Sn2S3Se (Cm), Cm order with 38% unlike pairs
functional: MACE-MPA-0 (machine-learned potential)
remark: doubtful: it includes the strain energy of another functional's geometry
enthalpy of formation: -0.36 eV atom⁻¹

Ta₂Nb₃TiC₆ (Pm, no. 6)
functional: r2SCAN meta-GGA
mean atomic volume: 11.0 Å³ per atom

AlB2N3 (Cm), -1% uniaxial strain along [001]
functional: GGA-PBE
distance from boron to the furthest atom in its first coordination sphere: 1.490 Å
mean transverse strain ε_trans: 0.343 %

Ti2W2Cu (Cm), +2% uniaxial strain along [010], other dimensions held
functional: GGA-PBEsol
mean nearest-neighbour (NN) spacing: 2.668 Å
distance from titanium to the closest atom in its first coordination shell: 2.692 Å
distance from titanium to the furthest atom in its first coordination sphere: 3.299 Å

SrAgAs (P6₃/mmc, no. 194), -1.2% uniaxial strain along [1-100]
functional: MACE-MPA-0 (machine-learned potential)
softest optical mode frequency at q = 0 (negative if unstable): 58.91 1/cm

SnSi5 (Imm2), -1% biaxial strain in the (001) plane
functional: HSE06@PBE
calculated electronic band gap: 0.76 eV

Ge₅Si (P3m1, no. 156), +1% biaxial strain in the (0001) plane
functional: GW (G0W0@PBE)
remark: doubtful: the step to a band edge, which was taken from another method's bands, may not hold here
calculated electronic band gap: 0.34 eV

CuAgBr2 (R3m)
functional: GGA-PBEsol
mean atomic volume: 25.1 Å³ per atom

perovskite RbMnF₃
functional: GGA-PBE
mean atomic volume: 15.9 Å³ per atom

Al₂GaBNSb₃ (Amm2, no. 38)
functional: revTPSS
average DOS within approximately ±0.2 eV of the Fermi level: 0.210 states/eV per atom

InB4N3As2 (Cm)
functional: PET-OMAD-S+D3(BJ) (machine-learned potential)
mean atomic volume: 13.2 Å³ per atom

ordered Nb₀.₅Ta₀.₅C (R3̄m, no. 166)
functional: vdW-DF-cx
mean atomic volume: 11.1 Å³ per atom

CuS (P42/mmc), at 5 GPa
functional: PET-MAD-S 1.6 (machine-learned potential)
softest optical mode frequency at q = 0 (negative if unstable): 129.8 1/cm

Ta₂W₃CN₄ (P6̄m2, no. 187), -1% biaxial strain in the (11-20) plane
functional: PET-OMat-S (machine-learned potential)
mean atomic volume: 10.6 Å³ per atom

NaLiMn₂O₄ (P2, no. 3)
functional: GGA-PBEsol
magnetization M: 0.00 μB/atom

Fe₄Co₃Mn (Im3̄m, no. 229)
functional: GGA-PBEsol
mean atomic volume: 11.0 Å³ per atom

AgGaSSe, atomically thin sheet
functional: CHGNet 0.3.0 (machine-learned potential)
average in-plane Young's modulus Y_2D: 11.47 N/m

SrMnPb₂ (P4/nmm, no. 129)
functional: HSE06 hybrid DFT
highest spin moment of any atom: 4.258 μ_B

LaRhSi₃ (I4mm, no. 107), +1.2% shear strain between [100] and [001]
functional: PET-MAD-S 1.6 (machine-learned potential)
remark: without LO-TO splitting
ω_max(Γ): 339 1/cm

Hf₂ZrN₂ (R3̄m, no. 166)
functional: PET-OMAD-S (machine-learned potential)
bulk modulus K: 194 GPa

cinnabar HgTe (P3121), at 4 GPa
functional: r2SCAN meta-GGA
mean atomic volume: 28.7 Å³ per atom
experimental value: HgTe (F-43m) at ambient pressure: volume = 33.50 Å³/atom (diffraction)

ordered SnSe₀.₅Te₀.₅ (Cm, no. 8), +1.5% uniaxial strain along [001]
functional: GGA-PBEsol
distance from tellurium to the furthest atom in its first coordination sphere: 3.242 Å
mean transverse strain ε_trans: -0.481 %

cuprite (Cu₂O)
functional: AM05
mean atomic volume: 12.7 Å³ per atom
experimental value: volume = 12.97 Å³/atom (diffraction)

ZrCoBi (F4̄3m, no. 216), -1% uniaxial strain along [001]
functional: GGA-PBE
energy relative to the unstrained structure: 1.366 meV per atom
axial stress under uniaxial loading (tensile positive): -2.174 GPa

BaAl₂TiO₆ (P4/mmm, no. 123)
functional: rSCAN
directionally averaged hole effective mass (harmonic mean): 1.866 m_0

Mg3Se2Te (P3m1)
functional: PET-OMat-S (machine-learned potential)
mean atomic volume: 29.3 Å³ per atom

ZrSi₅N₈ (Pm, no. 6)
functional: GGA-PBEsol
calculated lowest direct bandgap: 2.618 eV

Hf₂ZrNbO₈ (Pmm2, no. 25), +1% biaxial strain in the (001) plane
functional: GGA-PBEsol
unit-cell edge length a: 3.591 Å
unit cell dimension b: 3.591 Å
c lattice constant: 10.15 Å
crystal density: 8.489 g/cm^3
mean nearest-neighbour (NN) spacing: 2.067 Å
distance from oxygen to the closest atom in its first coordination shell: 2.048 Å

C11b MoGe₂, +0.5% biaxial strain in the (001) plane
functional: PET-MAD-S 1.6 (machine-learned potential)
energy relative to the unstrained structure: 0.894 meV per atom
average of the two in-plane principal stresses (tension taken as positive): 1.898 GPa

Ba₂TiNbO₆ (P4/mmm, no. 123), +1% biaxial strain in the (001) plane
functional: DFT-LDA
average DOS within approximately ±0.2 eV of the Fermi level: 0.215 states/eV per atom
energy relative to the unstrained structure: 3.296 meV per atom
average of the two in-plane principal stresses (tension taken as positive): 3.956 GPa

Hf₅SiN₈ (R3̄m, no. 166)
functional: AM05
calculated electronic band gap: 0.92 eV

TiHfSi2 (Pmmm)
functional: GGA-PBEsol
average DOS within approximately ±0.2 eV of the Fermi level: 0.491 states/eV per atom